DFT results

According to DFT (PBE), In<sub>9</sub>Mn<sub>4</sub>Y<sub>11</sub> [Cmmm, orthorhombic] has a largest atomic spin magnetic moment of 3.150 μ_B.

According to LDA+U, MoNiSr<sub>2</sub>O<sub>6</sub> [Fm-3m, cubic] has a largest atomic spin magnetic moment of 1.751 μ_B. Measurements on MoNiSr2O6 (I4/m) find an ordered moment of 1.92 μB (for Ni, 2 K, neutron powder diffraction).

According to r2SCAN meta-GGA, VCrO<sub>3</sub>F<sub>2</sub> [Cmcm, orthorhombic] has a largest atomic spin magnetic moment of 2.840 μ_B.

At the PBEsol+U level, a sheet of CdMnCl4 (+3.6% biaxial strain in its plane) shows a largest atomic spin magnetic moment of 4.654 μ_B, an energy relative to the unstrained structure of 12.81 meV per atom and an avg. in-plane σ<sub>2D</sub> (tension > 0) of 1.365 N/m.

According to WC+U, MnSbS<sub>2</sub>Br [C2/m, monoclinic] (spins alternating (001) planes) has a largest atomic spin magnetic moment of 4.370 μ_B.

At the DFT (PBEsol) level, MnCs<sub>2</sub>Te<sub>2</sub> [Ibam, orthorhombic] (-4.5% uniaxial strain along [010]) shows a largest atomic spin magnetic moment of 4.069 μ_B, an energy relative to the unstrained structure of 8.413 meV per atom and a uniaxial stress σ (positive in tension) of -1.413 GPa.

At the HSE03 level, lacunar spinel GaMo<sub>4</sub>Se<sub>8</sub> shows a largest atomic spin magnetic moment of 0.247 μ_B.

At the DFT (PBE) level, ilmenite TiNiO<sub>3</sub> [R-3, rhombohedral] (+2.4% uniaxial strain along [1-100]) shows a largest atomic spin magnetic moment of 1.529 μ_B, an energy relative to the unstrained structure of 3.756 meV per atom and a uniaxial stress σ (positive in tension) of 5.044 GPa. Experiment gives unstrained TiNiO3 (R-3) an ordered moment of 2.25 μB (for Ni).